Within PBEsol, ScAu2 (P6/mmm) (at 3 GPa) is found to have an elastic constant C13 of 78.94 GPa, an elastic constant C33 of 142.4 GPa, an elastic constant C44 of 21.78 GPa, a Poisson's ratio (Hill average) of 0.430, a longitudinal speed of sound in a polycrystal of 3.456 km/s and a transverse speed of sound in a polycrystal of 1.212 km/s.
Within WC, chalcopyrite MgGeAs₂ is found to have an elastic constant C13 of 45.61 GPa, an elastic constant C33 of 64.99 GPa, an elastic constant C44 of 34.53 GPa, a Poisson's ratio (Hill average) of 0.310, a longitudinal speed of sound in a polycrystal of 4.614 km/s and a transverse speed of sound in a polycrystal of 2.420 km/s.
Within PBE+D3(BJ), ordered AlAs₀.₅Sb₀.₅ (R3m, rhombohedral) is found to have an elastic constant C13 of 31.06 GPa, an elastic constant C33 of 122.9 GPa and an elastic constant C44 of 30.78 GPa.
Pb₂CGe (P-4m2, tetragonal) was studied in PBEsol, where its elastic constant C13 equals 49.93 GPa, its elastic constant C33 equals 63.68 GPa, its elastic constant C44 equals 20.07 GPa, its Poisson's ratio (Hill average) equals 0.393, its longitudinal speed of sound in a polycrystal equals 2.974 km/s and its transverse speed of sound in a polycrystal equals 1.248 km/s.
ordered Sn₀.₂Si₀.₈C (R3m, rhombohedral) was studied in PBE, where its elastic constant C13 equals 48.35 GPa, its elastic constant C33 equals 470.6 GPa and its elastic constant C44 equals 129.6 GPa.
AlB₂P₂As (I-4m2, tetragonal) was studied in PBE, where its elastic constant C13 equals 65.22 GPa, its elastic constant C33 equals 239.2 GPa and its elastic constant C44 equals 101.7 GPa.
PbSnBr4 (R-3m) was studied in LDA, where its elastic constant C13 equals 19.41 GPa, its elastic constant C33 equals 28.12 GPa, its elastic constant C44 equals 12.55 GPa and its Poisson's ratio (Hill average) equals 0.331.
Within PBEsol, BTiN₂Cl (I-4m2, tetragonal) is found to have an elastic constant C13 of 96.88 GPa, an elastic constant C33 of 308.1 GPa, an elastic constant C44 of 11.29 GPa and a Poisson's ratio (Hill average) of 0.405.
Within PBEsol, ZnGeN₂ (R-3m, rhombohedral) is found to have an elastic constant C13 of 94.14 GPa, an elastic constant C33 of 419.9 GPa, an elastic constant C44 of 54.47 GPa, a Poisson's ratio (Hill average) of 0.297, a longitudinal speed of sound in a polycrystal of 6.950 km/s and a transverse speed of sound in a polycrystal of 3.732 km/s.
Within PBEsol+D3, Al3PAsSb (P3m1) is found to have an elastic constant C13 of 37.29 GPa, an elastic constant C33 of 138.2 GPa, an elastic constant C44 of 31.49 GPa, a Poisson's ratio (Hill average) of 0.275, a Vickers hardness (empirical estimate) of 5.514 GPa and a longitudinal speed of sound in a polycrystal of 5.755 km/s.
CdI2-type PtSe₂ (on the lattice of PtS2) was studied in vdW-DF-C09 (remark: doubtful: it relaxed to a cell whose proportions differ from the given one's by over 8%), where its elastic constant C13 equals 159.5 GPa, its elastic constant C33 equals 191.9 GPa, its elastic constant C44 equals 123.7 GPa and its Poisson's ratio (Hill average) equals 0.348. In the lab, PtSe2 (layered, P-3m1) shows a C33 of 31.8 GPa (film, low-frequency Raman and coherent phonon spectroscopy).
TaAu (P4/mmm, tetragonal) (on the lattice of AuCu) was studied in PBEsol, where its elastic constant C13 equals 469.5 GPa, its elastic constant C33 equals 630.4 GPa, its elastic constant C44 equals 277.6 GPa, its Poisson's ratio (Hill average) equals 0.375, its longitudinal speed of sound in a polycrystal equals 5.367 km/s and its transverse speed of sound in a polycrystal equals 2.400 km/s.
Within LDA, MoAs (I4₁md, tetragonal) (on the lattice of NbAs) is found to have an elastic constant C13 of 102.0 GPa, an elastic constant C33 of 207.3 GPa and an elastic constant C44 of 79.22 GPa.
Within PBEsol, AgTaS3 (R3c) is found to have an elastic constant C13 of 65.27 GPa, an elastic constant C33 of 107.5 GPa, an elastic constant C44 of 13.27 GPa, a Poisson's ratio (Hill average) of 0.409, a longitudinal speed of sound in a polycrystal of 4.099 km/s and a transverse speed of sound in a polycrystal of 1.612 km/s.
Sc₂AuAgO₄ (P-6m2, hexagonal) was studied in PBEsol, where its elastic constant C13 equals 104.1 GPa, its elastic constant C33 equals 369.0 GPa and its elastic constant C44 equals 15.39 GPa.
Within PBE+D3, K₄HF₃ (P4/mmm, tetragonal) is found to have an elastic constant C13 of 10.98 GPa, an elastic constant C33 of 52.13 GPa and an elastic constant C44 of 10.77 GPa.